DFT results

Calculations on Pd₅Se₈ [I4̄m2] with DFT-LDA yield a mean density of states in a window of roughly ±0.4 eV centred on EF of 0.481 states/eV per atom. With HISS, we obtain for IrRhNiAl₃ [P3m1] a mean density of states in a window of roughly ±0.4 eV centred on EF of 0.369 states/eV per atom. With BEEF-vdW, we obtain for Ta2CrB6 [P6/mmm] a mean density of states in a window of roughly ±0.4 eV centred on EF of 0.336 states/eV per atom, a spin polarization P close to the Fermi level of 21.91 % and a largest local spin magnetic moment μ_spin of 2.224 μB. With optB88-vdW, we obtain for Cu2Ag2TiTe4 [C2] a calculated band gap of 0.93 eV. Calculations on a neutral missing O atom (site 1 of 3) in LiBa₅Nb₄O₁₅ [R3̄m] (25 atoms per supercell, pure elements as reference) with SevenNet-l3i5 (machine-learned potential) yield an E_form of 5.90 eV. Calculations on the (100) surface of RbCuO2 [Cmcm] (7.3 Å film) with vdW-DF3-opt2 (remark: doubtful: it includes the strain energy of another functional's geometry) yield an E_surf of 0.34 J m⁻². As measured, Fe3Ga (Fm-3m) has an ordered moment of 2.5 μB (for Fe). With HSE06 hybrid DFT, we obtain for D019 Fe3Ga [P63/mmc] a net spin magnetization integrated over the cell of 50.45 μB and a largest local spin magnetic moment μ_spin of 2.990 μB. With r2SCAN meta-GGA, we obtain for a neutral Li self-interstitial in Li₂ReO₃ [R3̄c] (48 atoms per supercell, pure elements as reference) (remark: doubtful) an E_form of 0.59 eV. Calculations on the (001) surface of RuRh₂Pt₆ [C2/m] (slab thickness = 7.8 Å) with GGA-PBEsol yield an E_vac − EF of 4.78 eV. With r2SCAN meta-GGA, we obtain for a neutral missing N atom in Ti₄SnBiN₂ [P6̄m2] (cell size N_atoms = 32) a mean density of states in a window of roughly ±0.4 eV centred on EF of 0.644 states/eV per atom. Calculations on Na₈SbSe₇ [Cm] (distant pair) with GGA-PBEsol yield a calculated energy separation between the highest filled and lowest empty states of 0.000 eV. Calculations on a Ge atom occupying a B lattice site in low-pressure magnesium boron nitride (substitution level 1/8) with GGA-PBEsol yield a net spin magnetization integrated over the cell of 0.970 μB and a largest local spin magnetic moment μ_spin of 0.168 μB.